Compound & Space group & System & Theory & Remark & Result & expt. \\
\hline
NbAs2 & C2/m & -1.2% biaxial strain in the (001) plane & PBE0 & doubtful & theoretical lowest direct bandgap 0.813 eV & - \\
K2MnGeF6 & R-3 & - & PBEsol+U+SOC & - & theoretical energy gap 3.1 eV & - \\
GdCuAl4Ge2 & R-3m & - & GGA-PBEsol & without LO-TO splitting & highest-frequency Γ mode without LO–TO splitting 309 cm⁻¹ & - \\
NaLi2WO4 & I-42m & - & r²SCAN & - & ΔE_f -2.1 eV atom⁻¹ & - \\
ordered In0.4Ga0.6P0.8As0.2 & Cm & at 6 GPa & TASK & - & theoretical energy gap 2.1 eV & - \\
InBAl2N4 & P3m1 & - & GGA-PBEsol & - & mean atomic volume 11 A^3/atom & - \\
CdMnSe2 & Cm & (001) in-plane biaxial strain of +1.6%, no out-of-plane cell relaxation & PBE0 & - & theoretical energy gap 2.7 eV & - \\
ordered Sn0.5Ge1.5Pb5 & R3m & - & vdW-DF2 & - & electronic density of states near the Fermi level (within about 0.4 eV) 0.311 states/eV per atom & - \\
KScIn2Br6 & R3 & - & AM05 & doubtful: it includes the strain energy of another functional's geometry & ΔE_f -1.3 eV atom⁻¹ & - \\
Al2GaP2As & I4mm & +1.5% (110) biaxial strain & GFN1-xTB (tight binding) & - & mean atomic volume 18 A^3/atom & - \\
Si & C2/m & +3.6% biaxial strain in the (010) plane & GFN1-xTB (tight binding) & - & direction-averaged hole mass m_h (harmonic mean) 0.427 m_0; strain-induced change in total energy 25.22 meV/atom; mean in-plane stress (negative in compression) 4.538 GPa & unstrained Si (phase not stated): hole mass = 0.16 m_e (lowest hole mass) \\
pyrite-type SiO2 & - & - & ωB97X & - & theoretical lowest direct bandgap 12.10 eV & SiO2 (P42/mnm): optical gap = 8.75 eV (single crystal, 290 K, optical absorption threshold) \\
Sc2TiPd & P4/mmm & - & MS2 & - & mean atomic volume 19 A^3/atom & - \\
Ni2Cu7Sn3 & P3m1 & - & GGA-PBEsol & - & mean atomic volume 13 A^3/atom & - \\
ZnFeIr2 & Fm-3m & - & PET-OMat-S (machine-learned potential) & - & ΔE_f -0.1 eV atom⁻¹ & - \\
BaPb2Te3 & P-3m1 & (0001) in-plane biaxial strain of +1%, no out-of-plane cell relaxation & AM05 & - & electron effective mass 0.18 m_0 & - \\